Formula & Symmetry & System & Method & Remark & Theoretical E$_{gap}$ [eV] & measured \\
\hline
hafnium titanium indium carbide (Hf$_2$Ti$_4$In$_2$C) & I4/mmm, No. 139 & (101) surface, 4.9 Å thick film & DFT (PBEsol) & - & 0.00 & - \\
Rb2K2CdP2 & R-3m & (11-20) surface, 8.7 Å film & SG4 & - & 0.37 & - \\
Au$_2$Bi$_3$ intermetallic & P6$_3$/mmc, No. 194 & (0001) surface, 20.0 Å thick film & r2SCAN+SOC & - & 0.00 & - \\
calcium titanium oxide (CaTi$_2$O$_4$) & Cmcm, No. 63 & - & HISS & doubtful & 1.26 & - \\
CuSbS(010) & Pnma, No. 62 & 7.9 Å thick film & DFT (PBEsol) & - & 0.00 & - \\
VNICl$_3$ & P$\bar{1}$, No. 2 & 2D sheet, 2L & HISS & - & 3.05 & - \\
SnGe$_3$O$_4$ & P1, No. 1 & - & r2SCANh & - & 2.59 & - \\
TiV$_3$ intermetallic & Cmcm, No. 63 & (001) surface, 10.5 Å thick film & HSEsol & - & 0.00 & - \\
Zr2Nb2Fe4AsP3 & Pm & - & HSE06 hybrid DFT & - & 0.00 & - \\
SnGeS$_2$Se$_2$ & P2$_1$/m, No. 11 & 2D sheet, 2L & r2SCAN meta-GGA & - & 0.70 & - \\
NbNi$_2$Sn intermetallic & Fm$\bar{3}$m, No. 225 & (110) surface, 13.0 Å thick film & HSE12s & - & 0.00 & bulk NbNi2Sn (Fm-3m): band gap 0 eV (a metal, no gap) \\
Heusler YAu2In & Fm-3m & (110) surface, 9.7 Å film & DFT-LDA & - & 0.00 & - \\